Simulation summary

crystal  symmetry  system  expt.  method  remark  result
Sb2SeTe2  No. 160  -0.8% equibiaxial strain in (0001)  -  PBE+D3(BJ)  -  strain energy Es 0.945 meV per atom; mean in-plane stress σ∥ (positive = tensile) -0.623 GPa
O4VZr  No. 52  -  -  DFT (r2SCAN)  -  largest single-site spin moment (m_max) 1.000 Bohr magnetons
CNNb2  No. 44  +3% (010) biaxial strain, out-of-plane dimension fixed  -  PET-MAD-S 1.6 (machine-learned potential)  -  strain energy Es 36.41 meV per atom; mean in-plane stress σ∥ (positive = tensile) 16.55 GPa
EuPb3  No. 221  -  formation enthalpy -41.94 kcal/mol (AuCu3 type, 298 K, DTA)  DFT (PBEsol)  not the ground state  formation energy per atom -0.45 eV atom⁻¹
wurtzite AlN  No. 186  -  electronic permittivity 4.6, refractive index 2.15 (at 413.3 nm)  DFT (PBEsol)  -  relative permittivity εr (electronic contribution, averaged over directions) 4.566; directionally averaged long-wavelength refractive index 2.137; optical anisotropy Δn (ne − no) 0.054
FeH2Zr  No. 65  -  -  TPSS  doubtful: it includes the strain energy of another functional's geometry  formation energy per atom -0.22 eV atom⁻¹
2H-Ag  -  -  volume 17.81 Å³/atom (diffraction)  DFT (PBEsol)  -  atomic volume 16.7 A^3/atom
ordered Sn0.5Ge0.5O2  No. 216  -  -  hybrid DFT (HSE06)  -  calculated band gap 3.62 eV